Calculated properties

cubic niobium nitride, external pressure of 10 GPa
functional: optB88-vdW
V/N: 10.6 Å^3/atom
experiment: NbN (Fm-3m) at ambient pressure: volume 10.50 Å³/atom (diffraction)

SrMnOF$_{4}$ (space group No. 43)
functional: PBE+U
net magnetic moment μ: 0.43 μB/atom

HfTiO$_{4}$ (hafnium titanate) (space group No. 7), (001) biaxial strain, ε = -2.4%
functional: PET-OMat-S (machine-learned potential)
remark: without LO-TO splitting
highest-frequency Γ mode without LO–TO splitting: 786 cm⁻¹

KBiRu$_{2}$O$_{6}$ (space group No. 123)
functional: MACE-MPA-0 (machine-learned potential)
arithmetic mean of the Voigt and Reuss shear moduli: 56.96 GPa
Young's modulus E in the Hill approximation: 152.8 GPa
single-crystal elastic constant C11: 210.1 GPa
single-crystal elastic constant C12: 102.8 GPa
single-crystal elastic constant C13: 141.1 GPa
single-crystal elastic constant C33: 301.5 GPa

ScInO3 (space group R3c), at 9 GPa
functional: PBEsol
V/N: 11.6 Å^3/atom

PbSnBr$_{2}$I$_{2}$ (space group No. 160)
functional: rev-vdW-DF2
V/N: 38.1 Å^3/atom

WNbRh$_{3}$Al$_{7}$ (space group No. 149)
functional: PBE
V/N: 15.3 Å^3/atom

Ta4HfNbC2N4 (space group P3m1)
functional: rSCAN
N(E) within ~0.4 eV of E$_{F}$: 0.443 states/eV per atom

Hf$_{5}$Al$_{2}$C$_{3}$ (space group No. 166), (0001) biaxial strain, ε = -1.2%
functional: SevenNet-0 (machine-learned potential)
V/N: 15.9 Å^3/atom

VNbO4 (space group Cmmm), -1.5% uniaxial strain along [100]
functional: PBEsol
V/N: 10.7 Å^3/atom

1T-SnSe2 (space group P-3m1), -1.5% biaxial strain in the (0001) plane
functional: LDA
remark: without LO-TO splitting
highest-frequency Γ mode without LO–TO splitting: 251 cm⁻¹

TiGe$_{3}$O$_{8}$ (space group No. 71)
functional: PBEsol
computed direct gap E$_{g}$,dir: 1.533 eV

cubic perovskite lead metastannate (space group No. 221)
functional: PBE
remark: doubtful
frequency of the lowest Γ-point optical mode (negative values denote imaginary frequencies): -111.7 cm⁻¹

Zn$_{2}$SnGeO$_{6}$ (space group No. 146), uniaxial strain ε = +2% along [0001]
functional: rigid-ion Morse (force field)
E$_{strained}$ − E$_{unstrained}$: 2.932 meV per atom
uniaxial tensile stress (negative in compression): 4.459 GPa

Ga2TeSe (space group P3m1), -2.4% biaxial strain in the (0001) plane
functional: PBE+D3(BJ)
remark: doubtful
CBM effective mass: 0.11 mₑ

TaHfSe4 (space group P2/m)
functional: PBEsol
computed band gap: 0.00 eV

Ru2Si (space group Pnma), +2% biaxial strain in the (100) plane
functional: PBEsol
N(E) within ~0.4 eV of E$_{F}$: 0.818 states/eV per atom
E$_{strained}$ − E$_{unstrained}$: 15.88 meV per atom
mean biaxial stress (tension positive): 9.543 GPa

Ge$_{8}$Si$_{7}$C (space group No. 8)
functional: LDA
computed band gap: 0.00 eV

ZnCl2 (space group Pnnm)
functional: LDA
formation energy per atom: -1.26 eV per atom
experiment: ZnCl2 (phase not stated): formation enthalpy -415.05 kJ/mol (298.15 K)

SnZrNb$_{2}$S$_{8}$ (space group No. 156), (0001) plane strained biaxially by +1.6%, remaining dimensions unchanged
functional: r2SCAN+D3(BJ)+SOC
computed band gap: 0.00 eV

Ba$_{2}$BiNbO$_{6}$ (space group No. 123)
functional: PET-OMat-S (machine-learned potential)
V/N: 16.4 Å^3/atom

MgZnW$_{2}$O$_{8}$ (space group No. 3), uniaxial strain ε = +0.5% along [001]
functional: PBEsol
distance from Mg to its farthest first-shell neighbor: 2.135 Å
average Poisson strain: -0.158 %

NaLaPd$_{10}$ (space group No. 191)
functional: optB88-vdW
remark: doubtful: it includes the strain energy of another functional's geometry
formation energy per atom: -0.28 eV per atom

TiTaC$_{2}$ (space group No. 160), (0001) biaxial strain, ε = -2%
functional: revPBE
N(E) within ~0.2 eV of E$_{F}$: 0.366 states/eV per atom
average Fermi velocity: 4.869 10⁵ m/s